First-principles data

- AlAs in Pa-3: GFN1-xTB (tight binding) atomic volume 19.4 Å3/atom; vs lab value: AlAs (F-43m): volume 22.67 Å³/atom (diffraction)
- tetragonal Y2RhZn in P4/mmm, (001) biaxial strain, ε = -1.5%: WC (remark: doubtful) average vF 3.823 10⁵ m/s